Calculated properties

Crystal, Symmetry, Case, Method, Result, lab value
W₂RuPt, P4/mmm, -, SCAN, mean Fermi velocity 6.963 10⁵ m/s, -
MnRh₂WO₈, P2/m, -, r²SCAN, density of states within about 0.4 eV of the Fermi level 0.364 states/eV per atom; spin polarisation near the Fermi level 40.38 %; largest spin moment on one atom 3.153 μB, -
Pb₂CdSnTe₄, P1̄, -, PET-OMat-S (machine-learned potential), shear modulus (Hill average) 17.10 GPa; Young's modulus (Hill average) 44.83 GPa; highest zone-centre vibration of the computed cell 115.5 cm⁻¹; energy relative to the Cmmm order -5.869 meV/atom; Poisson's ratio (Hill average) 0.310; longitudinal speed of sound in a polycrystal 2.933 km/s, -
FeNiCo₁₆, C2/m, -, EAM (force field), volume 11 Å³/atom, -
VWS₃Se, P3m1, -, PBEsol+SOC, "density of states within about 0.4 eV of the Fermi level 0.303 states/eV per atom; largest spin moment on one atom 0.807 μB; largest orbital moment on one atom, in size 0.003 μB", -
Sr4WSnO8, P4/mmm, -, r²SCAN, volume 15 Å³/atom, -
TiVPtTe₆, Cm, -, rev-vdW-DF2, energy of formation -0.4 eV/atom, -
Pb₂HgSnTe₄, P2/m, -, HSEsol, calculated band gap 0.0 eV, -
Y2PbC, P63/mmc, -, HSE06, bulk modulus 80 GPa, -
V₅S₄, I4/m, -1.2% biaxial strain parallel to (100), r²SCAN, lattice constant c 3.130 Å; density 5.099 g/cm³; mean distance to the nearest neighbour 2.333 Å; shortest distance from V to its first shell of neighbours 2.304 Å; longest distance from V to its first shell of neighbours 2.610 Å; strain normal to the (100) plane 1.022 %, "unstrained V5S4 (I4/m): a = 8.988, c = 3.224 Å (diffraction)"
ScAgCu2F8, I-4, "+3.6% biaxial strain in the (001) plane, other dimensions held", GGA-PBEsol, "largest spin moment on one atom 0.681 μB; energy relative to the unstrained cell 23.51 meV/atom; mean in-plane stress, positive in tension 7.949 GPa", -
ScAgHfS₄, Imma, uniaxially strained by -1% along [010], HSE06, lattice constant a 7.530 Å; lattice constant b 7.530 Å; lattice constant c 10.79 Å; density 4.988 g/cm³; mean distance to the nearest neighbour 2.521 Å; shortest distance from Hf to its first shell of neighbours 2.527 Å, -